| Compound | Symmetry | Functional | Remark | Volume [Å³ per atom] | lab value |
|---|---|---|---|---|---|
| hcp Gd | P63/mmc, No. 194 | r2SCANh | - | 34.4 | volume = 33.05 Å³/atom (106 K, diffraction) |
| Th3N4 | R-3m, No. 166 | LDA | - | 16.2 | volume = 16.96 Å³/atom (diffraction) |
| Sn4As3 | R-3m, No. 166 | PBE | - | 26.1 | volume = 24.76 Å³/atom (diffraction) |
| orthorhombic CaTa2O6 | - | r²SCAN | - | 12.4 | volume = 12.41 Å³/atom (diffraction) |
| monoclinic HfO2 | P21/c, No. 14 | BEEF-vdW | - | 11.9 | volume = 11.53 Å³/atom (diffraction) |
| chiolite (Na5Al3F14) | - | HSE06+D3 | - | 11.3 | volume = 11.63 Å³/atom (diffraction) |
| Zr2Ga | I4/mcm, No. 140 | SCAN | - | 20.2 | volume = 20.39 Å³/atom (diffraction) |
| Tl3CuNb2Se12 | P21/c, No. 14 | RPBE | it relaxed far from the starting structure | 39.4 | volume = 26.09 Å³/atom (175 K, diffraction) |
| Nd3Ni13B2 | P6/mmm, No. 191 | LAK | - | 13.9 | volume = 13.14 Å³/atom (diffraction) |
| Cu3PS4 | Pmn21, No. 31 | HSE06+D3 | - | 16.8 | volume = 17.52 Å³/atom (diffraction) |
| α-Pt2Si | - | B3LYP | - | 16.0 | volume = 15.49 Å³/atom (diffraction) |
| NbMn2 Laves phase | - | PBE+D3 | - | 12.9 | - |
| Rh2VSn | I4/mmm, No. 139 | r2SCAN+D3 | - | 15.0 | volume = 15.04 Å³/atom (diffraction) |
| B2 ScAg | - | r2SCAN0 | - | 20.0 | volume = 19.86 Å³/atom (diffraction) |
| KAg2SbS4 | I-42m, No. 121 | r²SCAN | - | 25.4 | volume = 25.01 Å³/atom (diffraction) |
| MgNb2O6 | Pbcn | r2SCANh | - | 11.3 | volume = 11.31 Å³/atom (diffraction) |